DFT results

Formula	Symmetry	Case	Theory	Cell volume per atom [Å^3/atom]	expt.
Hf2 O8 Ti1 Zr1	C222	+1.6% uniaxial deformation along [001]	r2SCAN meta-GGA	13.4	-
Ir5 Nb1 Ta2 Ti2	P4/mmm	-	SevenNet-0 (machine-learned potential)	15.8	-
ReMoN2O2	Pc	at 6 GPa	CHGNet 0.3.0 (machine-learned potential)	10.4	-
PtInAl	F-43m	+3.6% biaxial strain in the (001) plane	r2SCAN meta-GGA	20.3	-
Mg4 Mn1 O5	R3̄m	-	rigid-ion Morse (force field)	9.8	-
Si4C	Cm	-0.5% biaxial strain in the (0001) plane	r2SCAN meta-GGA	15.8	-
C6 Mo5 W1	Amm2	-1% uniaxial deformation along [001]	DFT (PBEsol)	10.1	-
rhombohedral GeTe	-	at 4 GPa	DFT (PBE)	25.5	GeTe (Fm-3m) at ambient pressure: volume = 27.16 Å³/atom (diffraction)
Cd3 Pt3 Sb1 Sn1	Pm	-	DFT (PBE)	21.4	-
Ca1 La2 O6 Ti1	P2₁/c	+0.75% uniaxial deformation along [010]	MACE-MPA-0 (machine-learned potential)	13.8	-
Ag1 Bi1 In1	Imm2	-2% uniaxial deformation along [010]	DFT (PBEsol)	23.9	-
Al2 In1 N5 Sc2	Immm	-	PET-OMat-S (machine-learned potential)	10.8	-
Al7 As8 Ga1	P4̄m2	+3% (001) biaxial strain	PET-OMat-S+D3(BJ) (machine-learned potential)	23.4	-
Sn2GeSi2	Imm2	+2.4% uniaxial strain along [100]	r2SCAN meta-GGA	26.5	-
C1 Cr1 Mo1	I4̄m2	-	PET-OMat-S (machine-learned potential)	11.4	-
Hf4CN2	Cmme	-	DFT (PBEsol)	13.3	-